First-principles data

ScTeS in Cmcm, No. 63 / r2SCAN+rVV10 / volume: 25 Å³/atom
Li2BeH4 in P2_1/c, No. 14 / r2SCAN / volume: 8 Å³/atom; vs measured: volume = 8.76 Å³/atom (293 K, diffraction)
LiBa4CuO4(CO3)2 in I-42m, No. 121 / r2SCAN / volume: 14 Å³/atom
CoCl2·H2O in Pna2_1, No. 33 / r2SCAN+U+rVV10 / volume: 14 Å³/atom; vs measured: CoH2Cl2O (Pnma): volume = 14.73 Å³/atom (298 K, diffraction)
La3AuO6 in P2/m, No. 10 / r2SCAN / volume: 16 Å³/atom
LiGdSe2 in R-3m, No. 166 / r2SCAN / volume: 24 Å³/atom
BaSr2V2O8 in R-3m, No. 166 / r2SCAN / volume: 15 Å³/atom
Rb3Sc2Cl9 in R-3c / r2SCAN+rVV10 / volume: 27 Å³/atom
BaNdInO4 in P2_1/c, No. 14 / r2SCAN / volume: 16 Å³/atom; vs measured: volume = 15.78 Å³/atom (293 K, diffraction)
WMo2Te6 in P-6m2, No. 187 / r2SCAN+rVV10 / volume: 27 Å³/atom
BaIn2P2 in P2_1/m, No. 11 / r2SCAN+rVV10 / volume: 27 Å³/atom; vs measured: volume = 26.92 Å³/atom (90 K, diffraction)
BaBOF3 in P2_1/c, No. 14 / r2SCAN / volume: 13 Å³/atom; vs measured: volume = 12.93 Å³/atom (296 K, diffraction)
NaTa3O8 in Ibam, No. 72 / r2SCAN / volume: 11 Å³/atom; vs measured: volume = 11.05 Å³/atom (diffraction)
Ag3PSe4 in I-42m / r2SCAN+rVV10 / volume: 25 Å³/atom
SrCoP2O7 in P2_1/c, No. 14 / r2SCAN+U / volume: 13 Å³/atom; vs measured: volume = 12.65 Å³/atom (diffraction)
Gd(NO3)(OH)2 in P2_1, No. 4 / r2SCAN+rVV10 / volume: 10 Å³/atom; vs measured: volume = 10.11 Å³/atom (296 K, diffraction)
VW2Se2S4 in P3m1, No. 156 / r2SCAN+rVV10 / volume: 19 Å³/atom
BaSrHfS4 in I4mm, No. 107 / r2SCAN+rVV10 / volume: 26 Å³/atom
CsAgUSe3 in Cmcm, No. 63 / r2SCAN+rVV10 / volume: 30 Å³/atom; vs measured: volume = 29.85 Å³/atom (153 K, diffraction)
BaRhF6 in Fm-3m / r2SCAN / volume: 23 Å³/atom
SrNbF7 in P2_1/m, No. 11 / r2SCAN / volume: 13 Å³/atom
CaZnO2 in Pnma / r2SCAN / volume: 12 Å³/atom
Pr2SnS5 in Pbam, No. 55 / r2SCAN / volume: 22 Å³/atom; vs measured: volume = 21.63 Å³/atom (293 K, diffraction)
Ba2Cu2NiF12 in P-1, No. 2 / r2SCAN+U / volume: 13 Å³/atom
BiTaO4 in Pnc2 / r2SCAN / volume: 14 Å³/atom; vs measured: BiTaO4 (Pnna): volume = 13.72 Å³/atom (diffraction)
In2MoSbO8 in Cmmm / r2SCAN+U / volume: 12 Å³/atom
BaZn2V2O8 in P-3, No. 147 / r2SCAN / volume: 17 Å³/atom
AgCd2InS4 in Cm, No. 8 / r2SCAN+rVV10 / volume: 25 Å³/atom
Tm2Sn2O7 in Fd-3m, No. 227 / r2SCAN / volume: 12 Å³/atom
CoAl2Cr3S8 in R3m, No. 160 / r2SCAN / volume: 18 Å³/atom
Ba2Cd(BO3)2 in C2/m, No. 12 / r2SCAN / volume: 14 Å³/atom
Ag3ZrF7 in Cm, No. 8 / r2SCAN / volume: 15 Å³/atom